Simulation summary

HSE06@PBE run on r-BN, 2D form, 4 layers finished: theoretical band gap = 5.36 eV [experiment: BN (R3m): optical gap = 6.15 eV (film, 1 layer, 4 K, deep-UV reflectance contrast)]
PBE0@PBE run on rock-salt CaSe [Fm-3m], (110) surface, 12.5 Å film finished: theoretical band gap = 3.67 eV [experiment: bulk CaSe (NaCl structure, Fm-3m): band gap = 3.85 eV (2 K, indirect, X-Gamma)]
HSE06@PBE run on SiSn [P3m1], (11-20) face, 8.5 Å film, hydrogen-capped finished: theoretical band gap = 1.77 eV
HSE06@PBE run on GaAl5Sb4As2 [Pm] finished: theoretical band gap = 1.52 eV